PBE gives V2MgO6 (space group C2/m, monoclinic) a formation enthalpy of -2.46 eV atom⁻¹. In the lab, PbBa2O4 (I4/mmm) shows a band gap of 1.7 eV (tetragonal, powder). an optimally tuned hybrid with spin-orbit coupling predicts that Ruddlesden-Popper PbBa2O4 has a computed band gap of 2.79 eV. PBE predicts that Li2BO (space group P-3m1, trigonal) has a mean atomic volume of 7.5 Å3/atom. r²SCAN+D4 predicts that AlPNCl5 (space group P-1, triclinic) has a net magnetization of 0.00 Bohr magnetons per atom.